DFT results

SnZnPb₂S₄ (Pmm2)
functional: SevenNet-0 (machine-learned potential)
V/N: 24.4 Å3/atom

SnGa₂MgN₄ (Pmm2)
functional: DFT-PBEsol
V/N: 12.6 Å3/atom

Ba4Zr3S10 (I4/mmm)
functional: r2SCAN+SOC
V/N: 26.5 Å3/atom

In7AlSb8 (Amm2)
functional: DFT-PBEsol
V/N: 33.9 Å3/atom

Al₄Pd₅Mg (P4/mmm), -3% biaxial strain in the (100) plane
functional: PET-OMAD-S (machine-learned potential)
V/N: 14.2 Å3/atom

Hf5Al2N3 (R-3m)
functional: N12
V/N: 14.5 Å3/atom

Y₃SiN (Pm3̄m)
functional: DFT-r2SCAN
V/N: 20.7 Å3/atom

Pd₁₂Hf₂TiSc (I4/mmm), -1.5% uniaxial strain along [100]
functional: DFT-PBEsol
V/N: 15.0 Å3/atom

Ag₃NiBa₂Si₂ (P3m1)
functional: DFT-PBEsol
V/N: 23.0 Å3/atom

Sc₂GeTe (I4̄2d)
functional: PET-OMat-S (machine-learned potential)
V/N: 32.4 Å3/atom

Ga₃PBi₂ (P4/mmm)
functional: DFT-PBEsol
V/N: 21.7 Å3/atom

L12 SnPt₃, +1% uniaxial strain along [111]
functional: HSE12s
V/N: 16.1 Å3/atom
experiment: unstrained SnPt3 (Pm-3m): volume = 16.00 Å³/atom (diffraction)

InPd₆ (R3̄)
functional: GFN1-xTB (tight binding)
V/N: 16.1 Å3/atom

AgPt₂PdO₆ (Cmmm), +2.4% biaxial strain in the (001) plane
functional: AM05
V/N: 11.9 Å3/atom

SbSeO (I4/mmm)
functional: mBEEF
V/N: 19.2 Å3/atom

In₇Ag₂LaCa₂ (R3̄m)
functional: DFT-r2SCAN
V/N: 25.3 Å3/atom